Formula	Space group	System	Theory	Remark	Result	measured
La$_{3}$MnFeSb$_{3}$O$_{14}$	R$\bar{3}$m	-	HSE06	-	largest on-site spin moment 4.583 μB	-
MgVO$_{3}$	Cmcm	biaxial ε$_{∥}$ = -2%, (010) plane	HSE06	-	largest on-site spin moment 0.716 μB; median photon energy hν for optical transitions 9.953 eV	-
SrFeBi$_{2}$O$_{6}$	R3	under uniaxial strain of +1% in the [0001] direction	B1WC	-	largest on-site spin moment 4.080 μB	-
Ru$_{2}$FeAl	Fm$\bar{3}$m	noncoplanar tetrahedral spin state	PBEsol	-	largest on-site spin moment 2.608 μB; electronic density of states near the Fermi level (within about 0.4 eV) 0.841 states/eV per atom	-
CuMnO$_{2}$	P$\bar{1}$	-	PBEsol	-	largest on-site spin moment 3.474 μB	ordered moment = 3.05 μB (triclinic, magnetically ordered, powder, for Mn, earlier neutron diffraction)
H4FeO2Cl2	C2/m	+3% uniaxial strain along [001], other dimensions held	B3LYP	-	largest on-site spin moment 3.645 μB	-
AlCuF$_{6}$	R$\bar{3}$	-	HSE06	-	largest on-site spin moment 1.275 μB	-
InFeB2O6	R-3	spins up-up-down	r2SCAN	-	largest on-site spin moment 4.149 μB; energy referenced to the calculation started from parallel spins -12.22 meV per Fe atom	-
NaErO$_{2}$	I4$_{1}$/amd	-	HSE06	-	largest on-site spin moment 2.959 μB	-
PbNi2F6	P-31m	-	AM05	-	largest on-site spin moment 1.633 μB	-
TaNb$_{2}$MoCo$_{8}$	P3m1	under 10 GPa pressure	r2SCAN	doubtful	largest on-site spin moment 1.689 μB	-
CuS$_{2}$O$_{7}$	P$\bar{1}$	in the CdS$_{2}$O$_{7}$ lattice	PBEsol	doubtful	largest on-site spin moment 0.636 μB	-